First-principles data

HSEsol run on tetragonal Li10Mg4MoN8 in I-4m2, tetragonal finished: average volume per atom = 10.2 Å3/atom
derived from r2SCAN, and from the RPA on the lowest face (on RPBE's orbitals, with r2SCAN's relaxation) run on tetragonal Ni2CuSi in P4/mmm, tetragonal finished: shear modulus times atomic spacing, normalized by the random-phase approximation (RPA) surface energy = 7.4
r2SCAN run on tetragonal Li8MgNi in P4/nmm, tetragonal finished: modulus of elasticity in shear = 10 GPa, E = 25 GPa
LDA run on orthorhombic LiNiN in Pmc2_1, orthorhombic, compare: mixture finished: LDA equilibrium volume = 9.84 Å3/atom, formation energy in the local density approximation = -0.290 eV/atom, highest LDA on-site magnetic moment = 0.00 Bohr magnetons
r2SCAN run on hexagonal WTeSe in P6_3mc, hexagonal finished: calculated band gap E_g = 1.11 eV
r2SCAN run on cubic TiCoPtGa in F-43m, cubic finished: average volume per atom = 14.0 Å3/atom
HSE06, as a correction to r2SCAN+rVV10 run on AlGe2VO8 in Cmmm, (010) surface finished: ionization energy (HSE06) = 8.46 eV, HSE06 electron affinity of the most stable surface = 6.19 eV
r2SCAN+rVV10 run on triclinic C16H19 in P-1, triclinic finished: net magnetic moment μ = 0.00 μ_B/atom
r2SCAN run on orthorhombic PtGe, As as a dilute alloying solute finished: solution energy of As = 0.03 eV, heat of solution of arsenic at its solubility limit = 0.75 eV, lattice volume change per dissolved arsenic atom = 2.0 Å³, heat of solution at saturation minus that from the element = 0.72 eV
r2SCAN+rVV10 run on tetragonal Mg2HfTe4 in P4_122, tetragonal finished: average volume per atom = 31.2 Å3/atom
r2SCAN run on hexagonal Zr4Pb3C2 in P-6m2, hexagonal finished: K_0 = 93 GPa
HSE06 run on Mg38GeO40 in Cmmm finished: calculated band gap E_g = 5.66 eV
HSE06+D3 run on orthorhombic Ba2GaAs2F in Ibam, orthorhombic finished: average volume per atom = 26.4 Å3/atom
HSE06 run on tetragonal CaZnZrF8 in I-4, tetragonal finished: average volume per atom = 13.9 Å3/atom
r2SCAN run on orthorhombic AlBN2 in Pna2_1, orthorhombic finished: modulus of elasticity in shear = 192 GPa, E = 468 GPa
r2SCAN+rVV10 run on η-TiNi3 finished: E_form = -0.47 eV/atom [experimental value: formation enthalpy -33.5 kcal/mol (hexagonal, 298 K)]
r2SCAN run on orthorhombic KTlTa2Te2O12(100) surface in Imm2, orthorhombic finished: surface formation energy = 1.06 J m-2
r2SCAN run on L12 TaIr3 finished: average vacancy-set energy = 2.97 eV
r2SCAN run on FeB-type TiSi in Pnma, orthorhombic finished: crystal density = 4.28 g/cm³, E_hull (compound itself excluded from the hull) = -45 meV per atom, cohesive energy = 5.47 eV/atom, DOS(E_F) = 0.24 per eV per atom [experimental value: density 4.34 g/cm³ (orthorhombic, printed as specific gravity)]
the study of adsorption in HSE06+D4 (starting from r2SCAN+rVV10's structures) run on tetragonal BeGa2Se4(103) surface in I-42m, tetragonal finished: energy of adsorption of CO from the D4-corrected HSE06 hybrid functional = -0.76 eV
r2SCAN+U run on monoclinic Ni16CoSi7O32 in Cm, monoclinic finished: E_FM − E_min (minimum over collinear and non-collinear orders) = 26 meV per magnetic atom
r2SCAN+rVV10 run on orthorhombic BeSc2Te4 in Pnma, orthorhombic finished: E_form = -1.12 eV/atom
r2SCAN run on tetragonal Ni8Al2Si in P4/mmm, tetragonal (remark: the magnetic order is undecided) finished: maximum local magnetic moment = 0.34 Bohr magnetons, magnetisation μ_0M = 0.00 T, magnitude of the spin polarisation of the Fermi-level density of states = 0.00 %, E(lowest non-FM order) − E(FM) = -1 meV per magnetic atom
r2SCAN+rVV10 run on orthorhombic CsPrTeBr2 in Cmcm, orthorhombic (remark: 4f moments left out) finished: net magnetic moment μ = 0.00 μ_B/atom
HSE06 run on cubic Li3N in Pm-3n, cubic finished: calculated minimum direct band gap = 4.29 eV, crystal density = 1.87 g/cm³, E_hull (compound itself excluded from the hull) = 186 meV per atom [experimental value: Li3N (phase not stated): density 1.27 g/cm³ (hexagonal)]
r2SCAN+U, at the ground state's structure run on tetragonal CaY2ZnAl2Hf2O12 in I-42d, tetragonal finished: predicted Ce³⁺ 5d level position below the host CBM = 0.61 eV
r2SCAN+rVV10 run on hexagonal CsNb6P3S6 in P-62m, hexagonal finished: net magnetic moment μ = 0.00 μ_B/atom
a Pourbaix diagram (r2SCAN+rVV10, with tabulated energies of ions and oxides) run on trigonal CaSnTeO6 in P312, trigonal, pH: 7 finished: ΔG_pbx (pH 7, 1.23 V) = 0.01 eV/atom, dissolved plus gaseous atom fraction on an O- and H-free basis (pH = 7, E = 1.23 V) = 67 %, volume ratio of oxygen-containing solid products to the parent phase at pH 7 and 1.23 V = 0.3
r2SCAN run on FeGa4 in P4/mmm finished: modulus of elasticity in shear = 24 GPa, E = 65 GPa
r2SCAN run on monoclinic Cu6Al19S32(001) surface in Cm, monoclinic finished: surface formation energy = 0.34 J m-2
r2SCAN+rVV10 run on tetragonal NbAlSb in P4/nmm, tetragonal finished: modulus of elasticity in shear = 72 GPa, E = 182 GPa
r2SCAN run on YSc2TlN in P4/mmm finished: crystal density = 6.86 g/cm³, cohesive energy = 4.95 eV/atom, DOS(E_F) = 0.459 per eV per atom